Computed values

Formula & Space group & Case & Theory & Remark & Result & observed \\
\hline
BaSrZr2O6 & Pmm2 & -0.5% uniaxial strain along [010] & r2SCAN & - & average electron effective mass 0.63 m₀ & - \\
O$_2$Se & Pmc2$_1$ & +2% biaxial strain in the (001) plane & HSE06@PBE & doubtful: the step to a band edge, which was taken from another method's bands, may not hold here & calculated lowest direct band-gap energy E$_{dir}$ 5.029 eV & - \\
C$_4$CrHf$_2$Zr & C2/m & - & vdW-DF-C09 & - & D(E) averaged from about 0.2 eV below to about 0.2 eV above E$_F$ 0.358 states/eV per atom; spin polarisation in the vicinity of the Fermi level 48.37 %; maximum site-projected spin moment 1.786 μB & - \\
AlLa$_2$LuO$_6$ & C2/m & - & SevenNet-0 (machine-learned potential) & - & atomic volume 12.9 Å³ per atom & - \\
Sn2CSe6 & C222 & at 3 GPa & LDA & - & atomic volume 29.1 Å³ per atom & - \\
WMo2Si6 & C222 & - & r2SCAN & without LO-TO splitting & highest Γ-point phonon frequency 423 cm⁻¹ & - \\
S & P3$_2$21 & - & HSE06@PBE & - & calculated band gap 3.49 eV & S (orthorhombic, Fddd): band gap = 2.6 eV \\
zinc-blende InN & - & -1% biaxial strain in the (001) plane & LDA & without LO-TO splitting & highest Γ-point phonon frequency 479 cm⁻¹ & InN (F-43m): highest zone-centre phonon = 457 cm⁻¹ (film, Raman scattering) \\
RuCoPtSi6 & Imm2 & - & PBE & - & D(E) averaged from about 0.2 eV below to about 0.2 eV above E$_F$ 0.371 states/eV per atom & - \\
CdS & P6$_3$mc & - & PBEsol & - & average electron effective mass 0.12 m₀ & CdS (phase not stated): electron mass = 0.2 m_e (isotropic) \\
MgMn$_3$O$_8$Zn & P6$_3$mc & - & PBE+U & - & net magnetic moment μ 0.69 Bohr magnetons per atom & - \\
ordered Ta$_{0.5}$Nb$_{0.5}$Co$_3$ & P4/mmm & -1.6% biaxial strain in the (001) plane & LDA & - & calculated band gap 0.00 eV & - \\
orthorhombic PdSi & - & +3% biaxial strain in the (010) plane & PBEsol & - & D(E) averaged from about 0.2 eV below to about 0.2 eV above E$_F$ 0.292 states/eV per atom; ΔE vs. the undeformed cell 7.812 meV per atom; avg. in-plane stress (+ = tension) 2.864 GPa & - \\
thortveitite-type In$_2$O$_7$Si$_2$ & - & -3% biaxial strain in the (100) plane & HSE06@PBE & - & calculated band gap 4.87 eV & - \\
Ba$_2$BiMn$_2$Sb$_3$ & Immm & -1.5% biaxial strain in the (001) plane & PBE & - & unit-cell parameter a 4.421 Å; length of lattice vector b 4.492 Å; unit cell dimension c 24.80 Å; crystal density 6.464 g cm⁻³; average nearest-neighbor distance 3.055 Å; shortest Sb–X distance (X in the first shell) 2.730 Å & - \\
NaGaTe2 & I4/mcm & - & PET-OMat-S+D3(BJ) (machine-learned potential) & - & atomic volume 27.2 Å³ per atom & - \\